Simulation summary

| compound | symmetry | method | cell volume per atom [Å³/atom] | lab value |
|---|---|---|---|---|
| lithium niobate | C2/m, no. 12 | DFT (PBEsol) | 11.9 | LiNbO3 (R3c): volume 10.62 Å³/atom (293 K, diffraction) |
| wurtzite indium nitride | - | SCAN | 15.5 | volume 15.39 Å³/atom (diffraction) |